Nb5Pd4Au (P4/mmm, no. 123) was studied in DFT-r2SCAN, where its atomic volume equals 16.3 Å³/atom.
In experiments on Ni3B (Pnma), the volume is 9.48 Å³/atom (293 K, diffraction). Within DFT-r2SCAN, Ni3B (I-42m, no. 121) is found to have an atomic volume of 9.1 Å³/atom.
Within DFT-PBEsol, Cs2AgAuBr2Cl4 (Fmmm) is found to have an atomic volume of 30.0 Å³/atom.
VMoC (P3m1, no. 156) was studied in DFT-r2SCAN, where its atomic volume equals 11.6 Å³/atom.
Within DFT-PBEsol, RbSnCl2I (P-1, no. 2) is found to have an atomic volume of 35.5 Å³/atom.
La2C2O (C2/c) was studied in DFT-r2SCAN, where its atomic volume equals 19.1 Å³/atom.
Sc2Ga3AlN6 (C2/m) was studied in DFT-r2SCAN, where its atomic volume equals 9.9 Å³/atom.
Within DFT-r2SCAN, ScTiNi5Pd (P4/mmm) is found to have an atomic volume of 12.5 Å³/atom.
As measured, K3Ag3As2 (R-3m) has a volume of 27.64 Å³/atom (diffraction). Within PBEsol+D3, K3Ag3As2 (R-3m, no. 166) is found to have an atomic volume of 25.6 Å³/atom.
Ba4SrAu2O8 (I4/mmm, no. 139) was studied in DFT-r2SCAN, where its atomic volume equals 17.1 Å³/atom.
LaRu2Sb2 (Fmmm, no. 69) was studied in PET-OMAD-S (machine-learned potential), where its atomic volume equals 21.4 Å³/atom.
Experimentally, Ti2Co (Fd-3m) has a volume of 12.70 Å³/atom (diffraction). Within EAM (force field), Ti2Co (I4/mmm) is found to have an atomic volume of 15.4 Å³/atom.
In3Al2P5 (Cm) was studied in GFN1-xTB (tight binding), where its atomic volume equals 24.3 Å³/atom.
MgNbRuNi (F-43m) was studied in BEEF-vdW, where its atomic volume equals 15.0 Å³/atom.
Ir3Si (I4/mcm, no. 140) was studied in DFT-r2SCAN, where its atomic volume equals 13.7 Å³/atom.
Within DFT-HSE06, Zr2TaGe2 (P4/mbm, no. 127) is found to have an atomic volume of 18.2 Å³/atom.
Within PET-OMat-S (machine-learned potential), Ta2V4FeIr (Pm, no. 6) is found to have an atomic volume of 14.5 Å³/atom.
BiSbSi2O7 (C2, no. 5) was studied in vdW-DF-C09 (remark: doubtful: it relaxed to a cell whose proportions differ from the given one's by over 8%), where its atomic volume equals 13.4 Å³/atom.
Within MACE-MPA-0 (machine-learned potential), Hf7NbIn4 (Cm, no. 8) is found to have an atomic volume of 21.5 Å³/atom.
Within DFT-PBEsol, Mg2HgS3 (Fdd2, no. 43) is found to have an atomic volume of 23.4 Å³/atom.
Within Stillinger-Weber (force field), Cd4HgSe5 (I-4m2, no. 119) is found to have an atomic volume of 27.8 Å³/atom.
Experimentally, LaInO3 (Pnma) has a volume of 13.97 Å³/atom (295 K, diffraction). Within DFT-r2SCAN, LaInO3 (P2_1/m, no. 11) is found to have an atomic volume of 16.3 Å³/atom.
Within B1WC, Sr6Si2SO (C2/m) is found to have an atomic volume of 28.7 Å³/atom.
Within DFT-PBEsol, CoMnS3 (P21/m) is found to have an atomic volume of 14.4 Å³/atom.
Within PET-OMat-S (machine-learned potential), Sn3GeC4 (Cm, no. 8) is found to have an atomic volume of 21.7 Å³/atom.
Within r2SCAN+D3(BJ), LiH4AsCO3 (P2_1/c, no. 14) is found to have an atomic volume of 10.3 Å³/atom.
HfAgZn (P-6m2) was studied in PET-MAD-S 1.6 (machine-learned potential), where its atomic volume equals 17.4 Å³/atom.
Within DFT-r2SCAN, Ba6IrO2 (C2/m) is found to have an atomic volume of 45.1 Å³/atom.
Within DFT-PBEsol, RhCu3 (I4/mmm, no. 139) is found to have an atomic volume of 12.0 Å³/atom.
K2NiF6 (Fm-3m, no. 225) was studied in DFT-HSE06, where its atomic volume equals 15.3 Å³/atom.
In the lab, LaB2C2 (P4/mbm) shows a volume of 11.55 Å³/atom (diffraction). LaB2C2 (P4/mbm, no. 127) was studied in DFT-PBEsol, where its atomic volume equals 11.3 Å³/atom.
Within DFT-PBEsol, HgZnTe2 (Pmn2_1, no. 31) is found to have an atomic volume of 31.0 Å³/atom.